As measured, unstrained ZnSe0.5Te0.5 (alloy, F-43m) has a band gap of 2.12 eV. ordered ZnSe0.5Te0.5 (space group Cm, No. 8) (on the lattice of Mn2SeTe) was studied in DFT (LDA) (remark: doubtful: the gap is so narrow that the bands may be crossed or inverted), where its computed band gap equals 0.14 eV.

LaYO3 (lanthanum yttrium oxide) (space group P-6m2, No. 187) (-0.8% biaxial strain in the (0001) plane) was studied in RS-DDH, where its computed band gap equals 4.07 eV.

Within r2SCAN+rVV10, Y4CuAuZn2 (space group Pmm2, No. 25) is found to have a computed band gap of 0.00 eV.

Within DD-RSH-CAM, SrHfPb2O6 (space group F-43m) is found to have a computed band gap of 5.09 eV.

Sn3Si3C4Ge2 (space group Cm, No. 8) was studied in DFT (r2SCAN), where its computed band gap equals 0.00 eV.

Within DFT (r2SCAN), NbPdSi (space group Pnma) (+1.2% biaxial strain in the (010) plane) is found to have a computed band gap of 0.00 eV.

Within OFR2, AgNaIn2S4 (space group I-42m, No. 121) is found to have a computed band gap of 1.06 eV.

MgZn6Te7 (space group R3m) (+2.25% biaxial strain in the (11-20) plane) was studied in hybrid DFT (HSE06), where its computed band gap equals 1.99 eV.

Within hybrid DFT (HSE06), MnPt5Sb (space group P4/mmm, No. 123) is found to have a computed band gap of 0.00 eV.

Within sX-LDA, Zn2SnGeAs4 (space group C2, No. 5) is found to have a computed band gap of 0.67 eV.

C9H8BrNS (space group P-1, No. 2) was studied in TASK, where its computed band gap equals 2.42 eV.

MoAl5 (space group P6322, No. 182) was studied in OFR2, where its computed band gap equals 0.00 eV.

Within hybrid DFT (HSE06), Hf3SSe2Te3 (space group P3m1) (+1.6% biaxial strain in the (0001) plane, other dimensions held) is found to have a computed band gap of 0.00 eV.

Within hybrid DFT (HSE06), Lu3PBi2 (space group P-3m1, No. 164) (-1.5% biaxial strain in the (0001) plane) is found to have a computed band gap of 0.00 eV.

LiFeSn2O6 (space group R3) (spins parallel) was studied in DFT-PBEsol (remark: doubtful), where its computed band gap equals 0.69 eV.

Within DFT (LDA), Al4SnC2Se (space group P-6m2, No. 187) (on the lattice of Sc4SnC2Se) is found to have a computed band gap of 0.00 eV.

In the lab, Li3PO4 (Pnma) shows an optical gap of 8.37 eV (single crystal, 78 K, optical absorption edge at K = 100 cm-1). Within r2SCANh, Li3PO4 (lithium phosphate) (space group I-42m, No. 121) is found to have a computed band gap of 7.88 eV.

Within GW (G0W0@HSE06), HNiOCl (space group Cm, No. 8) (spins up-up-down) is found to have a computed band gap of 6.09 eV.

Cs2TlRhF6 (space group Fm-3m, No. 225) was studied in DFT (r2SCAN), where its computed band gap equals 2.49 eV.

Within DSH, CuLi2IrH6 (space group P-3m1, No. 164) (on the lattice of NaLi2IrH6) is found to have a computed band gap of 4.61 eV.

C7H6N2S8 (space group C2, No. 5) was studied in HISS (remark: doubtful: a missing or small moment may come from starting with too little spin, or none), where its computed band gap equals 0.00 eV.

Within DFT-PBEsol, CaCdV2O7 (space group C2, No. 5) is found to have a computed band gap of 2.88 eV.

Within HSE06+D3, C6H10Br2N2Pt (space group P21/c, No. 14) (at 4 GPa) is found to have a computed band gap of 3.56 eV.

Sn3TiSSe7 (space group Cm, No. 8) was studied in r2SCAN+rVV10 (remark: doubtful: the gap is so narrow that the bands may be crossed or inverted), where its computed band gap equals 0.10 eV.

KNaTa2O6 (space group Amm2, No. 38) (+3% biaxial strain in the (100) plane, other dimensions held) was studied in HSE06@PBE, where its computed band gap equals 4.28 eV.

Pb2CdSnTe4 (space group R3m) (-1.5% uniaxial strain along [0001]) was studied in GW (G0W0@PBE), where its computed band gap equals 0.43 eV.

Ta2GaC (space group R-3m) was studied in hybrid DFT (HSE06), where its computed band gap equals 0.00 eV.

As measured, AgO (P21/c) has a band gap of 1.1 eV (upper end of a quoted experimental range). AgO (silver(II) oxide) (space group P21/c, No. 14) was studied in DFT (r2SCAN) (remark: doubtful: the gap is so narrow that the bands may be crossed or inverted), where its computed band gap equals 0.14 eV.

Ga5N4P (space group R3m, No. 160) was studied in SOGGA11, where its computed band gap equals 0.00 eV.

Pb2Cd2S3Se (space group Pmm2, No. 25) was studied in CAM-B3LYP, where its computed band gap equals 4.28 eV.

NbSn4S6Se4 (space group P3m1, No. 156) was studied in BEEF-vdW, where its computed band gap equals 0.00 eV.

Ag3Cu2NiIn2 (space group R3m, No. 160) was studied in DFT (LDA), where its computed band gap equals 0.00 eV.